DFT results

| Compound | Space group | System | Theory | Remark | Result | lab value |
|---|---|---|---|---|---|---|
| Ru2RhAl | P4/mmm | - | optPBE-vdW | - | elastic tensor component C13 184.9 GPa; elastic tensor component C33 325.6 GPa; elastic tensor component C44 126.2 GPa; Hill-averaged Poisson ratio 0.344; v_L (polycrystal) 5.841 km s⁻¹; transverse elastic wave velocity in the polycrystal 2.850 km s⁻¹ | - |
| Zr2C | P-3m1 | - | PBEsol | - | elastic tensor component C13 49.00 GPa; elastic tensor component C33 212.9 GPa; elastic tensor component C44 20.11 GPa; Hill-averaged Poisson ratio 0.305 | - |
| Mg3Hg3Se2Te4 | P3m1 | - | r2SCAN | - | elastic tensor component C13 27.67 GPa; elastic tensor component C33 67.56 GPa; elastic tensor component C44 12.23 GPa; Hill-averaged Poisson ratio 0.345; v_L (polycrystal) 3.235 km s⁻¹; transverse elastic wave velocity in the polycrystal 1.572 km s⁻¹ | - |
| Ba2PdTe | R-3m | - | LDA | - | elastic tensor component C13 31.79 GPa; elastic tensor component C33 46.01 GPa; elastic tensor component C44 27.60 GPa; Hill-averaged Poisson ratio 0.313; v_L (polycrystal) 3.142 km s⁻¹; transverse elastic wave velocity in the polycrystal 1.639 km s⁻¹ | - |
| LuRhH6 | R-3m | - | r2SCAN | - | elastic tensor component C13 48.09 GPa; elastic tensor component C33 153.2 GPa; elastic tensor component C44 33.08 GPa; Hill-averaged Poisson ratio 0.269; v_L (polycrystal) 4.455 km s⁻¹; transverse elastic wave velocity in the polycrystal 2.506 km s⁻¹ | - |
| NbCr4Al3 | P4/mmm | - | rVV10 | - | elastic tensor component C13 89.39 GPa; elastic tensor component C33 222.0 GPa; elastic tensor component C44 101.8 GPa; maximum atom-resolved spin moment 2.478 μ_B; MAE (positive for easy axis) 0.032 meV atom⁻¹; MAE per unit volume (positive for easy-axis anisotropy) 0.352 MJ/m³ | - |
| K2NiCoH6 | P-3m1 | - | PBEsol | - | elastic tensor component C13 3.49 GPa; elastic tensor component C33 202.8 GPa; elastic tensor component C44 7.34 GPa; maximum atom-resolved spin moment 0.153 μ_B; Hill-averaged Poisson ratio 0.272; v_L (polycrystal) 4.539 km s⁻¹ | - |
| ThNF | R-3m | - | HSE06 | - | elastic tensor component C13 90.73 GPa; elastic tensor component C33 206.9 GPa; elastic tensor component C44 69.05 GPa; Hill-averaged Poisson ratio 0.296; v_L (polycrystal) 4.972 km s⁻¹; transverse elastic wave velocity in the polycrystal 2.674 km s⁻¹ | - |
| CsRbH2 | P4/mmm | - | PBEsol | - | elastic tensor component C13 -1.09 GPa; elastic tensor component C33 46.59 GPa; elastic tensor component C44 5.68 GPa; Hill-averaged Poisson ratio 0.206; v_L (polycrystal) 2.797 km s⁻¹; transverse elastic wave velocity in the polycrystal 1.702 km s⁻¹ | - |
| HfCd | P4/nmm | - | vdW-DF2 | - | elastic tensor component C13 42.19 GPa; elastic tensor component C33 75.17 GPa; elastic tensor component C44 20.46 GPa; Hill-averaged Poisson ratio 0.335; v_L (polycrystal) 2.965 km s⁻¹; transverse elastic wave velocity in the polycrystal 1.476 km s⁻¹ | - |
| CaCrIrGe2 | I-4m2 | - | LDA | - | elastic tensor component C13 89.59 GPa; elastic tensor component C33 195.4 GPa; elastic tensor component C44 52.65 GPa; maximum atom-resolved spin moment 2.113 μ_B; MAE (positive for easy axis) 0.425 meV atom⁻¹; MAE per unit volume (positive for easy-axis anisotropy) 4.010 MJ/m³ | - |
| LaGdNi4Ga2 | P-6m2 | - | r2SCAN | - | elastic tensor component C13 55.94 GPa; elastic tensor component C33 118.8 GPa; elastic tensor component C44 22.82 GPa; maximum atom-resolved spin moment 7.020 μ_B; Hill-averaged Poisson ratio 0.329; v_L (polycrystal) 4.219 km s⁻¹ | - |
| MgIn2GeN4 | I-42m | - | r2SCAN | - | elastic tensor component C13 126.8 GPa; elastic tensor component C33 187.0 GPa; elastic tensor component C44 107.1 GPa; Hill-averaged Poisson ratio 0.297; v_L (polycrystal) 6.448 km s⁻¹; transverse elastic wave velocity in the polycrystal 3.463 km s⁻¹ | - |
| BaRhO6Br | P312 | - | HSE06 | - | elastic tensor component C13 55.35 GPa; elastic tensor component C33 142.5 GPa; elastic tensor component C44 35.94 GPa; Hill-averaged Poisson ratio 0.318; v_L (polycrystal) 5.620 km s⁻¹; transverse elastic wave velocity in the polycrystal 2.905 km s⁻¹ | - |
| BaYSe2F | P4/mmm | - | PBEsol | - | elastic tensor component C13 17.35 GPa; elastic tensor component C33 158.8 GPa; elastic tensor component C44 20.00 GPa; Hill-averaged Poisson ratio 0.266; v_L (polycrystal) 4.549 km s⁻¹; transverse elastic wave velocity in the polycrystal 2.567 km s⁻¹ | - |
| CoRh4 | I4/m | - | PBEsol | - | elastic tensor component C13 199.0 GPa; elastic tensor component C33 410.3 GPa; elastic tensor component C44 195.7 GPa; maximum atom-resolved spin moment 1.555 μ_B; Hill-averaged Poisson ratio 0.260; v_L (polycrystal) 6.296 km s⁻¹ | - |
| In2GaAl2N5 | I-4m2 | - | r2SCAN | - | elastic tensor component C13 143.2 GPa; elastic tensor component C33 243.8 GPa; elastic tensor component C44 115.9 GPa; Hill-averaged Poisson ratio 0.288; empirically estimated Vickers hardness 13.17 GPa; v_L (polycrystal) 7.225 km s⁻¹ | - |
| MnCo3Pt2Ni2 | P-4m2 | - | r2SCAN | - | elastic tensor component C13 176.9 GPa; elastic tensor component C33 267.2 GPa; elastic tensor component C44 129.2 GPa; maximum atom-resolved spin moment 3.773 μ_B; element-resolved orbital moment for the most magnetic element 0.020 μ_B; Hill-averaged Poisson ratio 0.316 | - |
| CsNa2Cl3 | P-3m1 | - | HSE06 | - | elastic tensor component C13 13.97 GPa; elastic tensor component C33 37.04 GPa; elastic tensor component C44 13.88 GPa; Hill-averaged Poisson ratio 0.273; v_L (polycrystal) 3.453 km s⁻¹; transverse elastic wave velocity in the polycrystal 1.930 km s⁻¹ | - |
| Sc2RuNi | P4/mmm | - | HSE06 | - | elastic tensor component C13 68.14 GPa; elastic tensor component C33 243.3 GPa; elastic tensor component C44 53.75 GPa; Hill-averaged Poisson ratio 0.281; v_L (polycrystal) 5.848 km s⁻¹; transverse elastic wave velocity in the polycrystal 3.226 km s⁻¹ | - |
| NbSe | P63/mmc | at the lattice parameters of NbS | r2SCAN | - | elastic tensor component C13 243.7 GPa; elastic tensor component C33 485.0 GPa; elastic tensor component C44 244.1 GPa; Hill-averaged Poisson ratio 0.313; v_L (polycrystal) 6.877 km s⁻¹; transverse elastic wave velocity in the polycrystal 3.590 km s⁻¹ | - |
| Li2ZrBr6 | P-31m | - | rev-vdW-DF2 | - | elastic tensor component C13 5.04 GPa; elastic tensor component C33 24.72 GPa; elastic tensor component C44 5.41 GPa; Hill-averaged Poisson ratio 0.249 | - |
| Mo4IrCoSi2 | P-4m2 | - | PBEsol | - | elastic tensor component C13 222.0 GPa; elastic tensor component C33 338.9 GPa; elastic tensor component C44 60.45 GPa; maximum atom-resolved spin moment 0.889 μ_B; Hill-averaged Poisson ratio 0.389; v_L (polycrystal) 5.741 km s⁻¹ | - |
| PoSe2 | R-3m | - | r2SCAN+rVV10 | - | elastic tensor component C13 14.64 GPa; elastic tensor component C33 30.85 GPa; elastic tensor component C44 9.93 GPa; Hill-averaged Poisson ratio 0.266 | - |
| NaHTe | P4/nmm | - | BEEF-vdW | doubtful: it relaxed to a cell whose proportions differ from the given one's by over 8% | elastic tensor component C13 1.92 GPa; elastic tensor component C33 4.74 GPa; elastic tensor component C44 1.26 GPa; median photon energy of the optical transitions 5.833 eV; Hill-averaged Poisson ratio 0.259 | - |
| Mn2PtNiN | P4/mmm | pressure: 10 GPa | r2SCAN | - | elastic tensor component C13 158.9 GPa; elastic tensor component C33 458.7 GPa; elastic tensor component C44 95.56 GPa; maximum atom-resolved spin moment 3.375 μ_B; Hill-averaged Poisson ratio 0.293; v_L (polycrystal) 5.887 km s⁻¹ | - |
| ZnTe | R-3m | - | LDA | - | elastic tensor component C13 13.96 GPa; elastic tensor component C33 41.20 GPa; elastic tensor component C44 11.33 GPa; Hill-averaged Poisson ratio 0.271 | ZnTe (F-43m): Poisson's ratio = 0.3 (isotropic average of measured elastic constants) |
| Cs2IrF6 | P-3m1 | - | PBEsol | - | elastic tensor component C13 13.72 GPa; elastic tensor component C33 26.57 GPa; elastic tensor component C44 8.44 GPa; maximum atom-resolved spin moment 0.555 μ_B; Hill-averaged Poisson ratio 0.314; v_L (polycrystal) 2.450 km s⁻¹ | - |
| ZnInPSe | R3m | - | BLYP | - | elastic tensor component C13 22.68 GPa; elastic tensor component C33 92.38 GPa; elastic tensor component C44 21.48 GPa; Hill-averaged Poisson ratio 0.265; v_L (polycrystal) 4.236 km s⁻¹; transverse elastic wave velocity in the polycrystal 2.397 km s⁻¹ | - |
| CaCdOS | P63mc | - | PBEsol | - | elastic tensor component C13 49.72 GPa; elastic tensor component C33 107.6 GPa; elastic tensor component C44 27.72 GPa; Hill-averaged Poisson ratio 0.318; v_L (polycrystal) 5.027 km s⁻¹; transverse elastic wave velocity in the polycrystal 2.597 km s⁻¹ | - |
| InAl4Sb2As3 | I-4m2 | - | PBEsol | - | elastic tensor component C13 45.83 GPa; elastic tensor component C33 89.07 GPa; elastic tensor component C44 41.15 GPa; Hill-averaged Poisson ratio 0.275; empirically estimated Vickers hardness 4.846 GPa; v_L (polycrystal) 4.865 km s⁻¹ | - |
| V3Al | P4/mmm | - | PBEsol | - | elastic tensor component C13 120.0 GPa; elastic tensor component C33 237.2 GPa; elastic tensor component C44 73.34 GPa; Hill-averaged Poisson ratio 0.300; v_L (polycrystal) 7.001 km s⁻¹; transverse elastic wave velocity in the polycrystal 3.745 km s⁻¹ | - |